Simulation summary

Q: What does rSCAN give for B2 CoAl [Pm-3m]?
A: The density of electronic states g(E) within roughly 0.2 eV on either side of the Fermi level is 0.409 states/eV per atom and the average Fermi velocity is 3.756 10⁵ m/s.

Task: estimate the PET-OMat-S (machine-learned potential) result for SrIn$_2$Ag [P4/mmm].
Answer: C$_{44}$ 22.62 GPa, ν (Hill average) 0.309, polycrystalline P-wave velocity 3.019 km s⁻¹, polycrystalline shear wave velocity 1.587 km s⁻¹ and θ$_D$ from the mean sound velocity 177.3 K

Task: estimate the SCAN result for TiTaN$_2$O [Fmmm] (remark: doubtful: it includes the strain energy of another functional's geometry).
Answer: enthalpy of formation -1.48 eV/atom

Task: estimate the PET-OMat-S (machine-learned potential) result for MgCoO$_2$ [R-3m].
Answer: bulk modulus 145 GPa

Task: estimate the LDA result for Rh2NiCu [Cm].
Answer: mean Rh-site bond distance (CN = 12) 2.576 Å

Task: estimate the LAK result for TaVN2 [P3m1].
Answer: density of electronic states g(E) within roughly 0.2 eV on either side of the Fermi level 0.304 states/eV per atom and average Fermi velocity 3.055 10⁵ m/s

Q: What does LDA give for IrCo4Ni2 [Cm]?
A: The a-axis lattice constant is 8.180 Å, the b-axis lattice constant is 2.507 Å, the unit cell dimension c is 7.307 Å, the D$_{calc}$ is 12.14 g cm⁻³, the mean nearest-neighbor separation is 2.413 Å and the lattice angle β of the conventional cell is 95.21 °.

Q: What does HSEsol give for cubic lead(II) zirconate [Pm-3m]?
A: The theoretical lowest direct bandgap is 3.400 eV.

Q: What does PBE give for Al$_2$InN$_3$ [P-3m1]?
A: The D$_{calc}$ is 5.867 g cm⁻³, the mean nearest-neighbor separation is 2.112 Å, the a-axis lattice constant is 3.027 Å, the unit cell dimension c is 7.519 Å and the mean Al-site bond distance (CN = 6) is 2.086 Å.

Q: What does MACE-MPA-0 (machine-learned potential) give for Zn2ScAl3O8 [R-3m]?
A: The enthalpy of formation is -2.80 eV/atom.

Task: estimate the MACE-MPA-0 (machine-learned potential) result for HfZr$_2$Se$_6$ [I4/mmm].
Answer: C$_{11}$ 82.39 GPa, C$_{12}$ 93.86 GPa, C$_{13}$ 61.93 GPa, C$_{33}$ 113.0 GPa and C$_{44}$ -5.05 GPa

Q: What does r2SCAN give for HfZr$_2$TiO$_8$ [P-4m2]?
A: The theoretical E$_{gap}$ is 2.68 eV.

Measurements on KBiF6 (P-4c2) at ambient pressure find a volume of 17.33 Å³/atom (diffraction).
Q: What does WC give for potassium hexafluorobismuthate(V) [P4$_2$/mcm] (at p = 8 GPa)?
A: The volume per atom is 14.6 A^3/atom.

Task: estimate the PBEsol result for RuCu [Pm-3m].
Answer: enthalpy of formation 0.46 eV/atom

Task: estimate the PBE result for Na7LiB4O10 [P1] (remark: doubtful).
Answer: hole eff. mass (directional harmonic avg.) 6.712 mₑ

Task: estimate the LDA result for AsAl3B2N6 [P3m1].
Answer: theoretical E$_{gap}$ 0.00 eV

Q: What does PBEsol give for BaZrO2Cl2 [P4mm] (at 4 GPa)?
A: The theoretical lowest direct bandgap is 1.900 eV.

Task: estimate the PBE+D3(BJ) result for In3GaTeSe3 [P3m1] (+1.2% biaxial strain in the (0001) plane).
Answer: volume per atom 29.9 A^3/atom

Q: What does PBEsol give for GeTeO$_4$ [Cmmm] (at p = 15 GPa)?
A: The a-axis lattice constant is 6.618 Å, the b-axis lattice constant is 6.613 Å, the unit cell dimension c is 3.038 Å, the D$_{calc}$ is 6.599 g cm⁻³, the mean nearest-neighbor separation is 1.919 Å and the longest center-to-vertex distance in the Ge coordination polyhedron is 1.930 Å.

Q: What does LDA give for MoSeTe [R3m]?
A: The m$_e$* is 0.54 mₑ.

Task: estimate the PBE result for CoPb3S4 [Cmmm] (on the lattice of SnPb3S4).
Answer: density of electronic states g(E) within roughly 0.2 eV on either side of the Fermi level 0.587 states/eV per atom, DOS spin polarization near E$_F$ -96.67 % and largest local spin magnetic moment μ$_{spin}$ 2.254 μB

Q: What does LAK give for KLaSn2O6 [P4/mmm]?
A: The theoretical E$_{gap}$ is 2.97 eV.

Q: What does PBEsol give for Fe$_2$Ni$_3$ [R-3m] ((0001) biaxial strain, ε = +0.75%)?
A: The a-axis lattice constant is 2.485 Å, the unit cell dimension c is 30.36 Å, the D$_{calc}$ is 8.827 g cm⁻³, the mean nearest-neighbor separation is 2.456 Å, the shortest Ni nearest-neighbour distance is 2.453 Å and the longest center-to-vertex distance in the Ni coordination polyhedron is 2.485 Å.

Q: What does PET-OMat-S (machine-learned potential) give for VTaTe$_4$ [P2/m] (remark: doubtful: it relaxed to a cell whose proportions differ from the given one's by over 8%)?
A: The lowest q = 0 optical phonon frequency ν$_{opt}$ (minus sign if imaginary) is 57.73 cm⁻¹.

Q: What does PBE give for a nanosheet of Sc$_2$Se$_2$Te (remark: doubtful)?
A: The VBM depth below vacuum is 5.39 eV.

Q: What does r2SCAN give for SiC3 [Pmm2]?
A: The density of electronic states g(E) within roughly 0.2 eV on either side of the Fermi level is 0.048 states/eV per atom.

Q: What does r2SCAN give for Pt$_2$PdNiSi$_4$ [Pm] (at p = 20 GPa)?
A: The density of electronic states g(E) within roughly 0.2 eV on either side of the Fermi level is 0.245 states/eV per atom.

Q: What does PBE give for KNaPdF4 [Fmm2] (on the lattice of KNaNiF4)?
A: The mean nearest-neighbor separation is 2.136 Å and the mean Pd-site bond distance (CN = 6) is 2.069 Å.

Q: What does PBE give for YInN$_2$ [P4/nmm]?
A: The D$_{calc}$ is 6.891 g cm⁻³, the mean nearest-neighbor separation is 2.307 Å, the a-axis lattice constant is 3.443 Å, the unit cell dimension c is 9.418 Å and the mean Y-site bond distance (CN = 6) is 2.422 Å.

Q: What does PBEsol give for Zn$_3$Pb$_5$O$_8$ [Imm2]?
A: The volume per atom is 18.9 A^3/atom.

Q: What does HSE06@PBE give for CsRbI$_8$ [Pc] ((001) biaxial strain, ε = -2%)?
A: The theoretical lowest direct bandgap is 2.680 eV.

Task: estimate the PBEsol result for MgGaAlO$_4$ [Imma] ((001) biaxial strain, ε = +3%).
Answer: theoretical E$_{gap}$ 3.59 eV